DFT results

Compound & Symmetry & Method & V/N [A^3/atom] & experimental value \\
\hline
Ge$_4$P$_3$H$_7$ & R3 & r2SCAN & 19.0 & - \\
FeBr2 & Pnnm & r2SCAN+U+rVV10 & 24.9 & FeBr2 (P-3m1): volume 25.63 Å³/atom (293 K, diffraction) \\
thallium magnesium iodide (Tl$_6$MgI$_{10}$) & P$\bar{3}$1c & r2SCAN+rVV10 & 36.5 & - \\
caesium lithium tungstate & P6$_3$ & PBE & 20.5 & - \\
OsO2 & Pbcn & r2SCAN & 10.3 & OsO2 (P42/mnm): volume 10.75 Å³/atom (diffraction) \\
Bi$_2$PoS$_2$ & P2$_1$/c & r2SCAN+rVV10 & 29.8 & - \\
scandium gold silicide (ScAuSi) & F$\bar{4}$3m & r2SCAN+rVV10 & 19.3 & ScAuSi (P-6m2): volume 17.42 Å³/atom (diffraction) \\
half-Heusler ZrNiBi & - & PBE & 20.7 & - \\